KAcTc2O6 (P4/mmm, tetragonal) / r²SCAN+rVV10 / volume 12.6 Å³ per atom
hafnium tetrafluoride (I4/mmm, tetragonal) / DFT (PBE) / net magnetic moment 0.00 μB per atom
BiAlTe3 (R3m, rhombohedral) / r²SCAN+rVV10 / volume 34.1 Å³ per atom
Cs2Be2O3 (I2_13, cubic) / HSE06 hybrid DFT / calculated band gap 4.46 eV
LuAcO3 (I4/mcm, tetragonal) / DFT (PBEsol) / formation energy -3.46 eV per atom
CePa (I41/amd) / r2SCAN meta-GGA / net magnetic moment 0.00 μB per atom
magnesium oxide / r²SCAN+rVV10 / shear modulus 138 GPa / Young's modulus 326 GPa [measured: shear modulus = 129.4 GPa (periclase), Young's modulus = 320 GPa (cubic)]
KAu3Se2 (C2/m) / r2SCAN meta-GGA / density 7.67 g/cm³ / cohesive energy 3.13 eV/atom
Li2GeTeO6 (R3, rhombohedral) / r2SCAN meta-GGA / net magnetic moment 0.00 μB per atom
LiVF6 (C2/m, monoclinic) / r2SCAN meta-GGA / net magnetic moment 0.00 μB per atom
Y4Mg2Se3S5 (Cm, monoclinic) / r2SCAN meta-GGA / density 3.67 g/cm³ / cohesive energy 5.13 eV/atom
LiCo2O4 (Fd-3m, cubic) / r²SCAN+rVV10 / density 5.09 g/cm³ / energy above competing phases -32 meV/atom / cohesive energy 4.85 eV/atom / states at Fermi level 0.58 per eV per atom
(10-10) C14 Laves phase ThTc2 surface / r2SCAN meta-GGA / surface energy 1.91 J/m²
PtI3Cl (P-1, triclinic) / r²SCAN+rVV10 / calculated band gap 0.91 eV
zinc-blende GeSi (F-43m) / PET-OMat, on slabs that it relaxed and DFT didn't / mean surface energy of the equilibrium shape, from slabs that a learned potential alone relaxed 1.16 J/m² / share of the equilibrium shape on its main form of face, from slabs that a learned potential alone relaxed 42 % / flatness of the equilibrium shape, from slabs that a learned potential alone relaxed 1 / elongation of the equilibrium shape, from slabs that a learned potential alone relaxed 1 / sphericity of the equilibrium shape, from slabs that a learned potential alone relaxed 0.98
L12 TiPd3 (Pm-3m, cubic) / r2SCAN meta-GGA / net magnetic moment 0.00 μB per atom
Mg5Be3B12 (P2/m, monoclinic) / DFT (PBE) / density 2.53 g/cm³ / energy above competing phases 47 meV/atom / cohesive energy 4.75 eV/atom / states at Fermi level 0.13 per eV per atom
KAsO3 (R-3) / r2SCAN meta-GGA / density 3.10 g/cm³ / energy above competing phases -22 meV/atom / cohesive energy 4.12 eV/atom
Lu3Ir8B6 (Fmmm, orthorhombic) / r2SCAN meta-GGA / density 15.63 g/cm³ / energy above competing phases -34 meV/atom / cohesive energy 7.08 eV/atom / states at Fermi level 0.18 per eV per atom
HfCo4Si2 (P42/mnm) / r2SCAN meta-GGA / largest atomic moment 1.46 μB / magnetisation 0.73 T / size of the spin polarisation at Fermi level 22 % / lead of parallel spins over the best other order 16 meV per magnetic atom
LiSrSb (P6_3/mmc, hexagonal) / r²SCAN+rVV10 / volume 27.8 Å³ per atom [measured: LiSrSb (Pnma): volume = 27.29 Å³/atom (diffraction)]
HgTlSi5As3 (R3m, rhombohedral) / r²SCAN+rVV10 / bulk modulus 28 GPa
KCuCoSe2 (Cccm, orthorhombic) / DFT (PBE) / volume 21.7 Å³ per atom
NaBaAs (P4/nmm, tetragonal) / DD-RSH-CAM with spin-orbit coupling / calculated band gap 1.05 eV